DFT results

compound & symmetry & case & measured & functional & remark & result \\
\hline
trigonal Mo$_{3}$CrAl$_{2}$C$_{2}$ & P3m1 & +6.75% shear deformation between [1$\bar{1}$00] and [11$\bar{2}$0] & - & WC & - & density of electronic states g(E) within roughly 0.2 eV on either side of the Fermi level 0.708 states/eV per atom \\
rhombohedral indium antimonide & R3m & cell parameters taken from BiSb & unstrained InSb (F-43m): Poisson's ratio = 0.298 (isotropic average of measured elastic constants), longitudinal speed of sound = 3.7 km/s, transverse speed of sound = 1.91 km/s (293 K) & GGA-PBEsol & - & c$_{13}$ 17.53 GPa; c$_{33}$ 32.69 GPa; c$_{44}$ 14.14 GPa; Hill-averaged Poisson ratio 0.290; polycrystalline longitudinal sound velocity 2.493 km s⁻¹; transverse wave speed c$_{T}$ in a polycrystalline solid 1.355 km s⁻¹ \\
tetragonal CoPt$_{4}$ & I4/mmm & treated as non-magnetic & - & r²SCAN & - & calculated bandgap energy 0.00 eV \\
BaZrPbO5 & C2/c & - & - & MACE-MPA-0 (machine-learned potential) & - & minimum optical phonon frequency ω$_{min}$ at the Γ point (imaginary modes negative) 41.97 cm-1 \\
Ce2O2Cl5 & Cmmm & -2.25% biaxial strain in the (010) plane & - & MS0 & - & calculated bandgap energy 0.00 eV \\
tetragonal PdNiInSb & P4mm & - & - & SevenNet-0 (machine-learned potential) & - & ΔE$_{f}$ -0.19 eV per atom \\
monoclinic Si$_{2}$SO$_{3}$ & C2 & C2-ordered, unlike-pair fraction 38% & - & evGW@r2SCAN & - & calculated bandgap energy 8.02 eV \\
trigonal Rh$_{2}$In$_{2}$Sn & P$\bar{3}$m1 & - & - & GGA-PBEsol & without LO-TO splitting & highest Γ-point phonon frequency 201 cm-1 \\
tetragonal Sc$_{3}$Ru$_{2}$Ga & P4/mmm & - & - & DFT-LDA & - & density of electronic states g(E) within roughly 0.2 eV on either side of the Fermi level 0.511 states/eV per atom \\
In5GaAs3Sb3 & Pmm2 & +1.5% biaxial strain in the (100) plane & - & r²SCAN & - & reflectance (589 nm) 39.55 %; n at 589 nm 3.908; n at 193 nm 0.919; imaginary part of the refractive index at 193 nm 2.198 \\
monoclinic benzene (C6H6) & P21/c & +3% biaxial strain in the (001) plane & - & PBEsol+D3(BJ) & - & calculated minimum vertical band gap 4.354 eV \\
36H-silicon carbide & P3m1 & uniaxially strained by +4.5% along [0001], zero transverse strain & unstrained SiC (cubic, F-43m): smallest direct gap = 6.0 eV (300 K) & GGA-PBEsol & - & calculated minimum vertical band gap 2.802 eV \\
rhombohedral CrGaB$_{2}$O$_{6}$ & R$\bar{3}$ & ↑↑ spin arrangement & - & GGA-PBEsol & - & net magnetic moment μ 0.30 μB per atom \\
tetragonal YScSe & P4/nmm & -1.6% (001) biaxial strain & - & OFR2 & - & density of electronic states g(E) within roughly 0.2 eV on either side of the Fermi level 0.784 states/eV per atom \\
cubic CoPtPdCu & F$\bar{4}$3m & - & - & GGA-PBEsol & - & calculated bandgap energy 0.00 eV \\
tetragonal BaCaPd$_{2}$Si$_{2}$ & P4mm & - & - & r²SCAN & - & density ρ 5.268 g/cm³; average distance from each atom to its closest neighbor 2.728 Å; cell length a 4.335 Å; lattice constant c 7.487 Å; average Pd-site bond length (4 nearest neighbors) 2.488 Å \\
Hf4Nb3C6 & R-3m & - & - & PET-OMAD-S (machine-learned potential) & - & ΔE$_{f}$ -0.46 eV per atom \\
monoclinic FeCo$_{3}$Pd & P2$_{1}$/m & - & - & r²SCAN & - & ΔE$_{f}$ 0.00 eV per atom \\
SeS2 & Pa-3 & - & - & r2SCAN+D3(BJ) & - & V/N 19.6 Å3/atom \\
tetragonal K$_{2}$Sc$_{2}$Bi$_{2}$S & I4/mmm & - & - & r²SCAN & - & density of electronic states g(E) within roughly 0.2 eV on either side of the Fermi level 0.184 states/eV per atom \\
hexagonal Cr$_{3}$Fe & P6$_{3}$/mmc & - & - & vdW-DF-cx & - & density of electronic states g(E) within roughly 0.2 eV on either side of the Fermi level 1.935 states/eV per atom \\
monoclinic AgNiI$_{4}$ & C2 & +4.5% shear deformation between [010] and [100] & - & HSE & - & largest single-site spin moment (m$_{max}$) 1.521 μ_B \\
orthorhombic YInMn$_{2}$O$_{7}$ & Imma & - & - & PET-OMat-S (machine-learned potential) & - & V/N 11.2 Å3/atom \\
tetragonal Ta$_{2}$NbMo$_{3}$ & I4/mmm & -2.25% (001) biaxial strain & - & r²SCAN & - & density of electronic states g(E) within roughly 0.4 eV on either side of the Fermi level 0.669 states/eV per atom; strain energy 24.69 meV per atom; direction-averaged in-plane stress σ$_{ip}$ (positive for tension) -10.70 GPa \\
hexagonal SrPdSb & P6$_{3}$/mmc & - & - & GGA-PBEsol & - & ΔE$_{f}$ -0.89 eV per atom \\
tetragonal Nb$_{5}$Mo$_{3}$ & P4/mmm & - & - & r2SCAN+rVV10 & doubtful: it includes the strain energy of another functional's geometry & ΔE$_{f}$ -0.10 eV per atom \\
HfTa2AlC4 & P1 & P1 order with 50% unlike pairs & - & r²SCAN & - & V/N 11.1 Å3/atom \\
Cu2TeI6 & R-3 & - & - & optB88-vdW & - & bulk elastic modulus 16 GPa \\
CaScTl6 & P4/mmm & - & - & N12 & - & ΔE$_{f}$ -0.13 eV per atom \\
cubic TiCrIrZn & F$\bar{4}$3m & uniaxial [001] strain of -1% & - & rSCAN & - & net magnetic moment μ 0.75 μB per atom \\
orthorhombic Mg$_{2}$MnSe$_{3}$ & Imm2 & 1 GPa & - & GGA-PBEsol & doubtful & hole effective mass (harmonic mean over directions) 0.442 m_e \\
monoclinic C$_{10}$H$_{10}$Br$_{2}$O$_{2}$ & Cc & 2 GPa & C10H10Br2O2 (Cc) at ambient pressure: volume = 11.84 Å³/atom (295 K, diffraction) & rVV10 & - & V/N 9.7 Å3/atom \\